Simulation summary

crystal	space group	case	method	remark	result	experiment
PAuF6	Fm-3m	-	HSE06 hybrid DFT	-	calculated Eg^dir 3.348 eV	-
ScInTeS5	P1	-	DSH	-	calculated Eg^dir 2.952 eV	-
InBiSSe2	P3m1	-	HSE12s	-	calculated Eg^dir 1.324 eV	-
Ag2HgSnSTe3	Cm	-0.8% biaxial strain in the (010) plane	GW (G0W0@r2SCAN)	doubtful	calculated Eg^dir 0.285 eV	-
HfSn2S5Se	Cm	-	TM	-	calculated Eg^dir 1.155 eV	-
YGaS3	Pnma	-	SCAN0	-	calculated Eg^dir 3.152 eV	-
3R-copper(I) gallium oxide	-	-0.75% uniaxial strain along [11-20]	HSE06 hybrid DFT	-	calculated Eg^dir 3.799 eV; E_strain 0.497 meV atom⁻¹; uniaxial tensile stress (negative in compression) -1.634 GPa	unstrained CuGaO2 (Pna21): band gap = 1.47 eV (powder, diffuse reflectance absorption edge)
C5H6N2S5	P-1	-	GW (G0W0@r2SCAN)	-	calculated Eg^dir 2.864 eV	-
mercury monoxide	P3_221	+1.5% biaxial strain in the (10-10) plane	HSE06+D3	-	calculated Eg^dir 2.865 eV; E_strain 0.856 meV atom⁻¹; direction-averaged in-plane stress σip (positive for tension) 0.734 GPa	-
R-diniobium pentoxide	C2/m	+1.5% biaxial strain in the (100) plane, other dimensions held	DD-r2SCANH	-	calculated Eg^dir 5.378 eV	unstrained Nb2O5 (orthorhombic, Pbam): band gap = 3.5 eV
Ag3AsS4	Pmn21	at 1.5 GPa	HSE06 hybrid DFT	-	calculated Eg^dir 1.760 eV	-
SrTa4O11	P6_322	+2% uniaxial strain along [1-100], other dimensions held	HSE06 hybrid DFT	-	calculated Eg^dir 5.146 eV	-
ScInTe3	Cmc2_1	-3% uniaxial strain along [100]	TASK	-	calculated Eg^dir 1.218 eV	-
CaGaAsO	P63mc	+2.25% shear strain between [0001] and [1-100]	HISS	-	calculated Eg^dir 3.046 eV; hole effective mass mh* harmonically averaged over directions 0.240 m₀; E_strain 0.940 meV atom⁻¹; shearing stress 0.705 GPa	-
GeSc2Te4	I-4m2	-	HISS	-	calculated Eg^dir 1.111 eV	-
ordered Hf0.25Ti0.75O2	Immm	-	GFN1-xTB (tight binding)	-	calculated Eg^dir 1.506 eV	-
Cu2HgSnSeTe3	Cm	-	HSE06 hybrid DFT	doubtful	calculated Eg^dir 0.332 eV	-
PbS2	P63mc	-	MGGAC	-	calculated Eg^dir 1.020 eV	-
C8H4N2	P2_1/c	at 4.5 GPa	SCAN0	-	calculated Eg^dir 4.541 eV	-
BaAg2C2O6	P-3	-	HSE06 hybrid DFT	-	calculated Eg^dir 4.790 eV	-
BaPb3O4	Cmmm	-	r2SCAN+rVV10	-	calculated Eg^dir 0.530 eV	-
vacancy-ordered double perovskite cesium hexabromotellurate(IV)	Fm-3m	+1.5% uniaxial strain along [001], other dimensions held	r2SCAN0	-	calculated Eg^dir 3.825 eV	-
ScAsSeTe2	R-3m	on the lattice of ScSbSeTe2	DFT-LDA	-	calculated Eg^dir 0.533 eV	-
C10H3Br2Cl2IN2	P1	-	TASK	-	calculated Eg^dir 3.752 eV	-
LaLuAl2O6	Imm2	-	PBE0@PBE	-	calculated Eg^dir 7.108 eV	-
ScAuLiAl	F-43m	-	r2SCAN meta-GGA	-	calculated Eg^dir 1.273 eV	-
In4AlP4As	R3m	+2% biaxial strain in the (11-20) plane	CAM-B3LYP	doubtful: the k-mesh, or the interpolation on it, may be too coarse	calculated Eg^dir 4.191 eV	-
MgCd2Sn2S5	R-3m	-	HSE06 hybrid DFT	-	calculated Eg^dir 1.072 eV; hole effective mass mh* harmonically averaged over directions 0.457 m₀	-
Au2CdGeS4	Pmn2_1	on the lattice of Ag2CdGeS4	HSE06 hybrid DFT	-	calculated Eg^dir 2.282 eV; 50th-percentile optical transition energy 5.944 eV	-
Mg3Al2P4	C2/c	-	HSE06 hybrid DFT	-	calculated Eg^dir 2.186 eV	-
Sc3InGaN5	Imm2	-4.5% biaxial strain in the (001) plane	DFT (PBEsol)	-	calculated Eg^dir 0.551 eV	-
wolframite-type gallium orthotantalate	-	+1% biaxial strain in the (001) plane	DFT (PBEsol)	-	calculated Eg^dir 3.675 eV	-